## Al2NiMn [P4/mmm]
DFT-r2SCAN results
mean atomic volume: 12.7 Å3/atom

## RhAs4 [P1]
r2SCAN+rVV10 results
mean atomic volume: 20.1 Å3/atom

## B20 MnSi [P213]
DFT-PBEsol results
mean atomic volume: 11.2 Å3/atom
experiment: volume = 11.82 Å³/atom (diffraction)

## In2CaO2 [P-3m1]
DFT-r2SCAN results
mean atomic volume: 19.4 Å3/atom

## Ga3InSb4 [I-43m]
r2SCAN+rVV10 results
mean atomic volume: 29.9 Å3/atom

## Ba2LiBrO6 [P-3m1]
DFT-r2SCAN results
mean atomic volume: 13.7 Å3/atom

## AlLaSiS5 [Cc]
r2SCAN+rVV10 results
mean atomic volume: 21.3 Å3/atom

## Ge2Bi5 [Imma]
r2SCAN+rVV10 results
mean atomic volume: 32.7 Å3/atom

## Ti7Ge [P222]
DFT-r2SCAN results
mean atomic volume: 16.9 Å3/atom

## VSb2O6 [P-31m]
r2SCAN+U results
mean atomic volume: 11.9 Å3/atom

## ZrAl2MgN4 [R-3m]
DFT-r2SCAN results
mean atomic volume: 11.2 Å3/atom

## La5CuTi3O15 [P3c1]
r2SCAN+U results
mean atomic volume: 12.2 Å3/atom